1. CSe (Pnma), at 0.5 GPa: r2SCAN+D3(BJ) (remark: doubtful) lattice constant b 6.375 Å, lattice constant c 4.017 Å
2. Cu2SnGeO6 (Pmm2): r2SCAN+D3(BJ) (remark: not the ground state; doubtful: two programs disagree under rVV10) lattice constant b 7.844 Å
3. HgMoO4 (C2/c), +0.8% uniaxial strain along [100]: r2SCAN lattice constant b 6.091 Å, lattice constant c 5.130 Å, density 7.255 g/cm³, mean distance to the nearest neighbour 1.848 Å, shortest distance from O to its first shell of neighbours 1.722 Å, longest distance from O to its first shell of neighbours 2.395 Å; vs experiment: HgMoO4 (C2/c): a = 11.282, b = 6.055, c = 5.154 Å (structure determination, on the paper's own axes)